Computed values

Compound  Space group  Case  Theory  Remark  Result  expt.
SnPbS2  No. 166  +1.5% biaxial strain in the (0001) plane  CHGNet 0.3.0 (machine-learned potential)  -  total energy per atom referenced to zero strain 0.734 meV atom⁻¹; average in-plane normal stress (+ tensile, − compressive) 0.317 GPa  -
CdRb2O2  No. 139  -  DFT (PBEsol)  -  ΔH_f -1.11 eV atom⁻¹  -
SnAg2Mg  No. 123  -  DFT (PBEsol)  without LO-TO splitting  maximum zone-center phonon frequency (no LO-TO splitting) 228 cm^-1  -
AgCu3Cl4  No. 121  -0.8% biaxial strain in the (001) plane  GFN1-xTB (tight binding)  -  total energy per atom referenced to zero strain 0.292 meV atom⁻¹; average in-plane normal stress (+ tensile, − compressive) -0.261 GPa  -
scheelite-type LuVO4  I41/a  -  DFT (LDA)  -  calculated minimum direct energy gap 2.488 eV  LuVO4 (I41/amd): band gap = 3.76 eV (optical absorption)
AuCs2H5  No. 107  -  PET-OMat-S (machine-learned potential)  -  bulk modulus 10 GPa  -
VTl3Se2S2  No. 42  -  DFT (r2SCAN)  -  low-frequency dielectric constant 21.7  -
Cu2Ni  No. 139  -1.6% uniaxial strain along [110]  MEAM (force field)  -  average volume per atom 11.5 Å^3/atom  -